Calculated properties

CuAu-I ordered InGaAs2 by HSE06 => calculated VBM–CBM gap 0.67 eV [lab value: Ga0.5In0.5As (alloy): band gap = 0.8 eV (polycrystal, 100 K, direct, n = 5e16 to 2.5e18 cm-3, photoconductivity)]
Hg1 S1 Te1 Zn1 (P-4m2) by Stillinger-Weber (force field) => lowest Γ-point phonon frequency excluding acoustic modes (imaginary reported as negative) 46.08 cm^-1
Hf1 Mo1 (Cmmm) by PBE (remark: without LO-TO splitting) => ω_max(Γ) 171 cm^-1
Br6 Cs1 Na1 Pb2 (P4/mmm), at 2 GPa by HSEsol => calculated VBM–CBM gap 1.94 eV
Hf1 Re2 Si2 Zr1 (Amm2), -2.25% uniaxial strain along [100] by PBE => electronic density of states near the Fermi level (within about 0.4 eV) 0.251 states/eV per atom, strain energy 6.566 meV/atom, σ_uniaxial (tensile > 0) -5.836 GPa
S1 Se1 Ti1, 2D slab, on the lattice of SnSSe by PBEsol (remark: doubtful) => electron affinity 5.51 eV
Fe5Co2 (C2/m) by MACE-MPA-0 (machine-learned potential) => atomic volume 11.8 Å³ per atom
Hf2 O8 Si1 Sn1 (P2) by LDA (remark: doubtful: it includes the strain energy of another functional's geometry) => heat of formation -3.11 eV atom⁻¹
ZrS2 (zirconium disulfide) (P-3m1), -0.5% biaxial strain in the (0001) plane by PBE+D3(BJ) => total (electronic + ionic) dielectric constant 36.9 [lab value: unstrained ZrS2 (CdI2 type, P-3m1): static permittivity = 34.5 (in the basal plane, 298 K, from oscillator fit to reflectance, infrared reflectance)]
Zn5STe4 (R3m), +2.4% biaxial strain in the (0001) plane by vdW-DF-C09 => effective mass of electrons 0.12 m₀
ZrO2 (zirconia) (P42/nmc), +3% uniaxial strain along [110], other dimensions held by PBEsol => strain energy 13.36 meV/atom, σ_uniaxial (tensile > 0) 13.11 GPa
LaLuO3 (lanthanum lutetium oxide) (R-3c) by PBE => heat of formation -3.54 eV atom⁻¹
Al3 As1 P2 (P3m1) by LDA (remark: without LO-TO splitting) => ω_max(Γ) 439 cm^-1
Ge4 Pb1 Si3 (P-4m2) by GFN1-xTB (tight binding) => second-order elastic constant C33 97.84 GPa, second-order elastic constant C44 34.25 GPa
In1 Mn1 Ni2 (Fm-3m), -2.4% biaxial strain in the (001) plane by PET-OMat-S (machine-learned potential) => strain energy -0.727 meV/atom, direction-averaged in-plane stress σip (positive for tension) 0.239 GPa
Cu1 F4 Na2 (P21/c), +3% uniaxial strain along [010] by PBE => calculated VBM–CBM gap 1.02 eV
cubic strontium zirconate (Pm-3m) by TASK => effective mass of electrons 0.54 m₀
PbBr2 (P42/mnm), -1% biaxial strain in the (001) plane by PBE => reciprocal of the direction-averaged inverse hole effective mass 1.241 m₀
Ag3PS4 (silver thiophosphate) (Pmn21), +3.6% biaxial strain in the (001) plane by r2SCAN+rVV10 => calculated VBM–CBM gap 1.33 eV [lab value: unstrained Ag3PS4 (Pmn21): optical gap = 2.43 eV (at room temperature, by diffuse reflectance)]
ZrVTe8 (P422), +0.5% uniaxial strain along [110] by PBEsol => mean transverse normal strain -0.108 %
C1 Ge1 Si2 (P3m1), at 8 GPa by CHGNet 0.3.0 (machine-learned potential) (remark: doubtful: it relaxed to a cell whose proportions differ from the given one's by over 8%) => atomic volume 13.5 Å³ per atom
S2 Se4 Sn2 W1 (P3m1) by HSE06 => calculated VBM–CBM gap 0.00 eV
ScGaAl2N4 (P3m1), -0.75% biaxial strain in the (0001) plane by PBEsol => length of lattice vector a 3.190 Å, lattice parameter c 10.43 Å, volumetric mass density 4.059 g/cm3, average nearest-neighbor distance 1.922 Å, shortest Ga–neighbor distance in the first coordination shell 1.947 Å, distance from Ga to its farthest first-shell neighbor 1.967 Å
Ga6P5As (P-4m2) by PBEsol => atomic volume 20.5 Å³ per atom